| compound | symmetry | system | method | remark | result | measured |
|---|---|---|---|---|---|---|
| LiLa<sub>3</sub>MnO<sub>7</sub> | P2<sub>1</sub>/m, No. 11 | - | r2SCAN | - | magnetic moment 0.00 μB per atom | - |
| kesterite Cu<sub>2</sub>ZnGeSe<sub>4</sub> | - | -1% uniaxial strain along [110] | PBEsol | - | volume 21.4 Å³ per atom | unstrained Cu2ZnGeSe4 (I-42m): volume = 21.73 Å³/atom (diffraction) |
| Mn<sub>2</sub>CoNi | Pmmm, No. 47 | at 8 GPa | PBE | - | volume 10.7 Å³ per atom | - |
| ordered Mg<sub>0.5</sub>Zn<sub>0.5</sub>O | R-3m, No. 166 | - | r2SCAN | - | electron effective mass 0.29 electron masses | - |
| BaNbMnP<sub>2</sub> | I-4m2, No. 119 | - | PBEsol | - | magnetic moment 0.35 μB per atom | - |
| Cd2SSe | P-4m2 | - | PET-MAD-S 1.6+D3(BJ) (machine-learned potential) | without LO-TO splitting | highest zone-center phonon 256 cm⁻¹ | - |
| SnPbSi6 | R3m | - | PBE | - | elastic constant C44 37.00 GPa; Poisson's ratio (Hill average) 0.239; longitudinal speed of sound in a polycrystal 5.341 km/s; transverse speed of sound in a polycrystal 3.126 km/s; elastic Debye temperature 356.2 K | - |
| Na<sub>4</sub>SnS<sub>4</sub> | P-42<sub>1</sub>c, No. 114 | +2% uniaxial strain along [110] | PBE | - | mean transverse strain -0.346 % | - |